DFT results

GGA-PBE predicts that Al₂BaHfO₆ in Imm2 has a volume of 11 Å³/atom. GGA-PBE predicts that GeMgO₃ in C2/m has a volume of 11 Å³/atom. As measured, GeMgO3 (C2/c) has a volume of 10.88 Å³/atom (293 K, diffraction).